{"formula": "Zn4InAlO7", "sg": "P63/mmc, no. 194", "xc": "GGA-PBEsol", "formation energy [eV/atom]": -1.83}
{"formula": "ordered Sr1.5Ca1.5Pb5", "sg": "C2, no. 5", "xc": "PET-OMat-S (machine-learned potential)", "shear modulus (Hill average) [GPa]": 9.83, "Young's modulus (Hill average) [GPa]": 26.42, "Poisson's ratio (Hill average)": 0.343, "longitudinal speed of sound in a polycrystal [km/s]": 2.302, "transverse speed of sound in a polycrystal [km/s]": 1.124, "elastic Debye temperature [K]": 117.5}
{"formula": "LaZnSi2", "sg": "P21/m, no. 11", "case": "-0.75% uniaxial strain along [100]", "xc": "BEEF-vdW", "density of states within about 0.2 eV of the Fermi level [states/eV per atom]": 0.374, "energy relative to the unstrained cell [meV/atom]": 0.217, "uniaxial stress, positive in tension [GPa]": -0.506}
{"formula": "PbHg2SeTe2", "sg": "I4/mmm, no. 139", "xc": "GGA-PBEsol", "density of states within about 0.2 eV of the Fermi level [states/eV per atom]": 0.420, "shear modulus (Hill average) [GPa]": 19.79, "Young's modulus (Hill average) [GPa]": 52.94, "elastic constant C11 [GPa]": 84.86, "elastic constant C12 [GPa]": 56.06, "elastic constant C13 [GPa]": 34.37}
{"formula": "ordered InP0.5As0.5", "sg": "P3m1, no. 156", "xc": "HSE", "remark": "doubtful: it includes the strain energy of another functional's geometry", "energy relative to the P-3m1 order with 12% unlike pairs [meV/atom]": 1.586}
{"formula": "Ta4N5", "sg": "I4/m, no. 87", "case": "-1.5% uniaxial strain along [100]", "xc": "r²SCAN", "lattice constant c [Å]": 4.282, "density [g/cm³]": 13.17, "mean distance to the nearest neighbour [Å]": 2.103, "shortest distance from Ta to its first shell of neighbours [Å]": 2.058, "longest distance from Ta to its first shell of neighbours [Å]": 2.210, "mean transverse strain [%]": 0.313, "measured": "unstrained Ta4N5 (I4/m): a = 6.835, c = 4.272 Å"}
{"formula": "IrPdSi2", "sg": "Pmc21, no. 26", "xc": "GGA-PBEsol", "remark": "doubtful: the average over energy may be far from the value at the Fermi level itself, and can even change the other way", "density of states within about 0.2 eV of the Fermi level [states/eV per atom]": 0.214}
{"formula": "HfSi2C3", "sg": "P3m1, no. 156", "case": "at 6 GPa", "xc": "HSE", "calculated smallest direct gap [eV]": 2.054}
{"formula": "Hf5Si3", "sg": "P63/mcm, no. 193", "case": "on the lattice of Ti5Si3", "xc": "r²SCAN", "reflectance at 589 nm [%]": 50.78, "refractive index at 589 nm": 3.921, "extinction coefficient at 589 nm": 2.766, "refractive index at 193 nm": 2.217, "extinction coefficient at 193 nm": 1.920}
{"formula": "ordered Mg0.25Zn0.75S0.25Te0.75", "sg": "Amm2, no. 38", "case": "-1% uniaxial strain along [100]", "xc": "evGW0@r2SCAN", "calculated band gap [eV]": 1.76}
{"formula": "Sn2PSe2", "sg": "R-3m", "case": "-0.8% uniaxial strain along [11-20]", "xc": "r2SCAN+D3(BJ)", "lattice constant a [Å]": 3.865, "lattice constant c [Å]": 28.18, "density [g/cm³]": 5.853, "mean distance to the nearest neighbour [Å]": 2.716, "shortest distance from Sn to its first shell of neighbours [Å]": 2.707, "longest distance from Sn to its first shell of neighbours [Å]": 2.761}
{"formula": "MoRuCo", "sg": "Amm2", "case": "-0.5% biaxial strain in the (001) plane", "xc": "r²SCAN", "lattice constant a [Å]": 4.203, "lattice constant b [Å]": 2.657, "lattice constant c [Å]": 13.93, "density [g/cm³]": 10.93, "mean distance to the nearest neighbour [Å]": 2.567, "shortest distance from Mo to its first shell of neighbours [Å]": 2.557}
{"formula": "La2Cu3ZnSn4", "sg": "P-4m2, no. 115", "case": "+1.5% biaxial strain in the (001) plane", "xc": "r²SCAN", "strain normal to the (001) plane [%]": -1.452}
{"formula": "Rb2ZnF2I2", "sg": "I4/mmm, no. 139", "xc": "GGA-PBEsol", "elastic constant C33 [GPa]": 21.13, "elastic constant C44 [GPa]": 2.84, "Poisson's ratio (Hill average)": 0.310}
{"formula": "Ti2NbVO8", "sg": "Pmmm", "xc": "GGA-PBEsol", "volume [Å³/atom]": 10.6}
{"formula": "Ru3Pd3Al5In", "sg": "Cmm2, no. 35", "xc": "AM05", "density of states within about 0.4 eV of the Fermi level [states/eV per atom]": 0.254}
{"formula": "CsInVCl6", "sg": "P312, no. 149", "case": "spins parallel", "xc": "LDA", "magnetic moment [μB/atom]": 0.33}
{"formula": "C2H6N10S2", "sg": "P-1, no. 2", "case": "at 4.5 GPa", "xc": "r2SCAN+D3(BJ)", "lowest optical phonon at the zone centre (negative if imaginary) [cm⁻¹]": 120.4}
{"formula": "ordered Mg0.25Zn0.75Se", "sg": "P3m1, no. 156", "xc": "GGA-PBEsol", "elastic Debye temperature [K]": 258.7}
{"formula": "MnPtAg2", "sg": "P4/mmm, no. 123", "case": "at 2.5 GPa", "xc": "GGA-PBEsol", "volume [Å³/atom]": 15.3}
{"formula": "Sr3Cu2Fe2O5S2", "sg": "I4/mmm, no. 139", "case": "+2% biaxial strain in the (001) plane, other dimensions held", "xc": "SevenNet-l3i5 (machine-learned potential)", "energy relative to the unstrained cell [meV/atom]": 8.578, "mean in-plane stress, positive in tension [GPa]": 4.414}
{"formula": "InB2Al4N7", "sg": "R3m, no. 160", "xc": "HSE", "calculated band gap [eV]": 2.23}
{"formula": "Ca8Te3SeH8", "sg": "C2/m, no. 12", "xc": "HSE12s", "calculated band gap [eV]": 1.95}
{"formula": "NbCu3", "sg": "Fm-3m, no. 225", "xc": "TM", "volume [Å³/atom]": 13.0}
{"formula": "Ti2MoCo6Al3", "sg": "P4/mmm", "xc": "LDA", "density of states within about 0.4 eV of the Fermi level [states/eV per atom]": 0.822, "largest spin moment on one atom [μB]": 0.006}
{"formula": "Pd2C", "sg": "I4/mcm, no. 140", "xc": "GGA-PBEsol", "lowest optical phonon at the zone centre (negative if imaginary) [cm⁻¹]": -237.1}
{"formula": "La3AsOS2", "sg": "C2/m, no. 12", "xc": "r²SCAN", "electron effective mass [m_e]": 0.63}
{"formula": "K2HgSiSe4", "sg": "I-42m, no. 121", "xc": "r²SCAN", "bulk modulus [GPa]": 25}
{"formula": "ordered Cu2Cd0.5Hg0.5SnTe4", "sg": "Amm2, no. 38", "case": "at 2 GPa", "xc": "r²SCAN", "longest distance from Cu to its first shell of neighbours [Å]": 2.554, "change in volume [%]": -3.685}
{"formula": "MgAg2SnSe4", "sg": "I-4, no. 82", "xc": "HSE", "calculated band gap [eV]": 1.35}
{"formula": "ordered SrAuP0.5As0.5", "sg": "P-6m2, no. 187", "case": "+2.4% uniaxial strain along [11-20]", "xc": "WC", "energy relative to the unstrained cell [meV/atom]": 5.130, "uniaxial stress, positive in tension [GPa]": 2.944}
{"formula": "YIrFeB2", "sg": "I-4m2", "xc": "r²SCAN", "density [g/cm³]": 8.939, "mean distance to the nearest neighbour [Å]": 2.255, "lattice constant a [Å]": 3.760, "lattice constant c [Å]": 9.426, "mean distance from the Y site to its 16 nearest neighbours [Å]": 3.034}